Calculated properties

BeSiCO [Pm, #6] was studied in DFT (PBEsol), where its mass per unit volume equals 2.952 g/cm^3 and its average nearest-neighbour interatomic distance equals 1.744 Å.
Within DFT (PBEsol), MgLu₂In [Fm3̄m, #225] is found to have a mass per unit volume of 8.519 g/cm^3, an average nearest-neighbour interatomic distance of 3.140 Å, a unit-cell edge length a of 7.252 Å and a mean distance between the indium site and the 8 closest atoms of 3.140 Å.
CdSe [Fm-3m] was studied in DFT (PBEsol), where its mass per unit volume equals 7.128 g/cm^3, its average nearest-neighbour interatomic distance equals 2.814 Å, its unit-cell edge length a equals 5.629 Å and its mean distance between the cadmium site and the 6 closest atoms equals 2.814 Å. Experimentally, CdSe (hexagonal, P63mc) has a density of 5684 kg/m³, or 5.684 g/cm³ (single crystal, 298 K).
ZrPtSn [F4̄3m, #216] was studied in DFT (PBE), where its mass per unit volume equals 10.21 g/cm^3, its average nearest-neighbour interatomic distance equals 2.776 Å, its unit-cell edge length a equals 6.411 Å and its mean distance between the zirconium site and the 4 closest atoms equals 2.776 Å.
In₅GaN₆ [Pm, #6] was studied in DFT (PBE), where its mass per unit volume equals 6.604 g/cm^3, its average nearest-neighbour interatomic distance equals 2.107 Å, its unit-cell edge length a equals 6.080 Å, its b-axis length equals 3.502 Å, its c equals 8.596 Å and its conventional unit-cell parameter β equals 90.07 °.
In₂B₄N₅As [P3m1, #156] was studied in PBE+D3(BJ), where its mass per unit volume equals 5.025 g/cm^3, its average nearest-neighbour interatomic distance equals 1.780 Å, its unit-cell edge length a equals 2.634 Å, its c equals 22.99 Å and its mean distance between the indium site and the 3 closest atoms equals 2.495 Å.
Within DFT (PBEsol), ZnLiAl [P4mm] is found to have a mass per unit volume of 3.302 g/cm^3, an average nearest-neighbour interatomic distance of 2.737 Å, a unit-cell edge length a of 2.751 Å, a c of 6.599 Å and a mean distance between the lithium site and the 9 closest atoms of 2.747 Å.
ordered VSe₁.₅Te₀.₅ [P3m1, #156] was studied in PBE+D3(BJ), where its mass per unit volume equals 6.438 g/cm^3, its average nearest-neighbour interatomic distance equals 2.508 Å, its unit-cell edge length a equals 3.373 Å, its c equals 12.21 Å and its mean distance between the vanadium site and the 6 closest atoms equals 2.527 Å.
Within DFT (PBEsol), SrMgTi₂O₆ [P4mm, #99] is found to have a mass per unit volume of 4.167 g/cm^3, an average nearest-neighbour interatomic distance of 1.948 Å, a unit-cell edge length a of 5.427 Å, a c of 4.109 Å and a mean distance between the magnesium site and the 8 closest atoms of 2.477 Å.
Mn₂RhCo [Fm3̄m, #225] was studied in DFT (PBEsol), where its mass per unit volume equals 9.185 g/cm^3, its average nearest-neighbour interatomic distance equals 2.517 Å, its unit-cell edge length a equals 5.814 Å and its mean distance between the manganese site and the 8 closest atoms equals 2.517 Å.
antiferrodistortive SrTiO₃ was studied in DFT (PBEsol), where its mass per unit volume equals 5.162 g/cm^3, its average nearest-neighbour interatomic distance equals 2.088 Å, its unit-cell edge length a equals 5.496 Å, its c equals 7.816 Å and its mean distance between the strontium site and the 8 closest atoms equals 2.690 Å. When SrTiO3 (I4/mcm) is measured, a = 5.507, c = 7.796 Å (50 K). When SrTiO3 (Pm-3m) is measured, the density is 5.11 g/cm³ (theoretical full density).
PbSnO₃ [Amm2, #38] was studied in DFT (PBE), where its mass per unit volume equals 8.643 g/cm^3, its average nearest-neighbour interatomic distance equals 2.128 Å, its unit-cell edge length a equals 4.130 Å, its b-axis length equals 5.868 Å, its c equals 5.929 Å and its mean distance between the tin site and the 6 closest atoms equals 2.090 Å. When PbSnO3 (phase not stated) is measured, the density is 8.1 g/cm³.
Within r2SCAN meta-GGA, Pb₃Sn₂ZnSe₆ [P4mm, #99] is found to have a mass per unit volume of 7.023 g/cm^3, an average nearest-neighbour interatomic distance of 2.782 Å, a unit-cell edge length a of 4.285 Å, a c of 18.00 Å and an average first-shell bond length around the Se site of 2.986 Å.
Within DFT (PBEsol), LuPt₅ [P6/mmm, #191] is found to have a mass per unit volume of 18.17 g/cm^3, an average nearest-neighbour interatomic distance of 2.707 Å, a unit-cell edge length a of 5.240 Å, a c of 4.422 Å and a mean distance between the lutetium site and the 18 closest atoms of 3.294 Å.
NaDyS₂ [R3̄m, #166] was studied in DFT (PBE), where its mass per unit volume equals 4.505 g/cm^3, its average nearest-neighbour interatomic distance equals 2.801 Å, its unit-cell edge length a equals 3.989 Å, its c equals 20.03 Å and its mean distance between the sodium site and the 6 closest atoms equals 2.939 Å. In experiments on NaDyS2 (R-3m), a = 3.978, c = 19.92 Å (α-NaFeO2 type, X-ray diffraction).
ZnSnO2 [P4mm] was studied in rev-vdW-DF2, where its mass per unit volume equals 5.197 g/cm^3, its average nearest-neighbour interatomic distance equals 2.072 Å, its unit-cell edge length a equals 3.882 Å, its c equals 4.581 Å and its mean distance between the zinc site and the 4 closest atoms equals 2.017 Å.
MnAl [Pm-3m] was studied in DFT (PBE), where its mass per unit volume equals 5.311 g/cm^3, its average nearest-neighbour interatomic distance equals 2.553 Å, its unit-cell edge length a equals 2.948 Å and its mean distance between the manganese site and the 8 closest atoms equals 2.553 Å. In experiments on it, a = 2.98 Å (CsCl type). In experiments on MnAl (τ (L1_0), P4/mmm), the density is 5.2 g/cm³.
GaAl₂N₃ [P6₃mc, #186] was studied in DFT-LDA, where its mass per unit volume equals 4.346 g/cm^3, its average nearest-neighbour interatomic distance equals 1.893 Å, its unit-cell edge length a equals 3.114 Å and its c equals 15.08 Å.
InS [Pnma, #62] was studied in r2SCAN meta-GGA, where its mass per unit volume equals 5.204 g/cm^3, its average nearest-neighbour interatomic distance equals 2.574 Å, its unit-cell edge length a equals 9.264 Å, its b-axis length equals 3.806 Å, its c equals 5.317 Å and its shortest In–X distance (X any atom) equals 2.574 Å. As measured, InS (Pnma) has a = 10.642, b = 3.94, c = 4.442 Å (diffraction, on the paper's own axes). As measured, InS (orthorhombic, Pnnm) has a density of 5.2 g/cm³ (298 K).
HgPb [R-3m] was studied in DFT (PBE), where its mass per unit volume equals 11.72 g/cm^3, its average nearest-neighbour interatomic distance equals 3.346 Å, its unit-cell edge length a equals 3.552 Å, its c equals 15.87 Å and its mean distance between the lead site and the 12 closest atoms equals 3.449 Å.
NaLiSO [P3m1, #156] was studied in DFT (PBE), where its mass per unit volume equals 1.892 g/cm^3, its average nearest-neighbour interatomic distance equals 2.034 Å, its unit-cell edge length a equals 4.050 Å, its c equals 9.637 Å and its average first-shell bond length around the Na site equals 2.716 Å.
Within DFT (PBEsol), CrNbO₄ [Cmmm, #65] is found to have a mass per unit volume of 5.437 g/cm^3, an average nearest-neighbour interatomic distance of 1.967 Å, a unit-cell edge length a of 6.449 Å, a b-axis length of 6.547 Å, a c of 3.022 Å and a mean distance between the chromium site and the 6 closest atoms of 1.965 Å.
MoSiC2 [P3m1] (P3m1 order with 38% unlike pairs) was studied in DFT (PBE), where its mass per unit volume equals 5.251 g/cm^3, its average nearest-neighbour interatomic distance equals 1.939 Å, its unit-cell edge length a equals 3.118 Å and its c equals 22.24 Å.
Within DFT (PBEsol), TlBGaAl₂As₅ [R3m, #160] is found to have a mass per unit volume of 5.326 g/cm^3, an average nearest-neighbour interatomic distance of 2.370 Å, a unit-cell edge length a of 3.952 Å, a c of 49.34 Å and a mean distance between the thallium site and the 4 closest atoms of 2.604 Å.
gamma-Ge3N4 [Fd-3m] was studied in r2SCAN meta-GGA, where its mass per unit volume equals 6.542 g/cm^3, its average nearest-neighbour interatomic distance equals 1.923 Å, its unit-cell edge length a equals 8.224 Å and its average first-shell bond length around the Ge site equals 1.968 Å. In experiments on it, the density is 6.57 g/cm³ (γ, spinel) and a = 8.213 Å (γ, spinel).
Within DFT (PBEsol), CuPt-ordered Ga₀.₅In₀.₅Sb is found to have a mass per unit volume of 5.624 g/cm^3 and an average nearest-neighbour interatomic distance of 2.694 Å.
Within DFT-LDA, rock-salt LaSe [Fm3̄m, #225] is found to have a mass per unit volume of 6.775 g/cm^3, an average nearest-neighbour interatomic distance of 2.989 Å, a unit-cell edge length a of 5.978 Å and a mean distance between the selenium site and the 6 closest atoms of 2.989 Å. In experiments on LaSe (Fm-3m), a = 6.066 Å (NaCl type).
ordered W₀.₅Mo₀.₅S₂ [P6̄m2, #187] was studied in rVV10, where its mass per unit volume equals 6.081 g/cm^3, its average nearest-neighbour interatomic distance equals 2.438 Å, its unit-cell edge length a equals 3.214 Å, its c equals 12.45 Å and its mean distance between the sulfur site and the 3 closest atoms equals 2.438 Å.
Within DFT (PBE), OsFe₅Pt₂ [Cmmm, #65] is found to have a mass per unit volume of 13.74 g/cm^3, an average nearest-neighbour interatomic distance of 2.622 Å, a unit-cell edge length a of 7.384 Å, a b-axis length of 7.501 Å, a c of 3.751 Å and a mean distance between the osmium site and the 12 closest atoms of 2.640 Å.
Within PBE+D3(BJ), VSnS₄ [P3m1, #156] (alternating spin-up and spin-down (101̄0) planes) is found to have a mass per unit volume of 4.152 g/cm^3 and an average nearest-neighbour interatomic distance of 2.438 Å.
Within DFT (PBE), Li₄CTe₆O [P6̄2m, #189] is found to have a mass per unit volume of 4.809 g/cm^3, an average nearest-neighbour interatomic distance of 2.388 Å, a unit-cell edge length a of 6.422 Å, a c of 7.940 Å and an average first-shell bond length around the Te site of 2.137 Å.
cubic perovskite SrHfO₃ was studied in DFT (PBE), where its mass per unit volume equals 7.265 g/cm^3, its average nearest-neighbour interatomic distance equals 2.250 Å, its unit-cell edge length a equals 4.156 Å and its shortest Hf–X distance (X any atom) equals 2.078 Å. Experiment gives SrHfO3 (Pm-3m) a = 4.08 Å (perovskite, cubic perovskite cell). Experiment gives SrHfO3 (orthorhombic perovskite, Pnma) a density of 7.6 g/cm³.